1. CoPtPdNi₅ in P4/mmm: PBEsol volume per atom 11.6 Å^3/atom
2. PbCu₂O₂ in I4₁/amd: HSE06 calculated Eg (direct) 2.016 eV; vs experiment: PbCu2O2 (C2/c): band gap = 1.7 eV (powder, optical measurement)
3. FePt₂Ni₆ in C2/m: MACE-MPA-0 (machine-learned potential) lowest zone-center optical phonon frequency (negative if imaginary) 95.25 cm⁻¹
4. In₄GaAs₅ in I-4: HSE06 volume per atom 27.2 Å^3/atom
5. BaZn₂O₃ in Immm, in the unit cell of SrZn₂O₃: PBEsol average distance from each atom to its closest neighbor 2.089 angstrom, mean distance between the barium site and the 8 closest atoms 2.709 angstrom
6. Cu₃Sc₃SiSe₈ in P-4, in the unit cell of Cu₃Ga₃SiSe₈: LC-ωPBE calculated Eg (direct) 7.758 eV
7. Ti₄CrAlN₂ in P-6m2: AM05 net spin moment 0.31 μ_B/atom
8. Ba₂Pd₄AuBi₃ in P-4m2: HSE06 volume per atom 25.4 Å^3/atom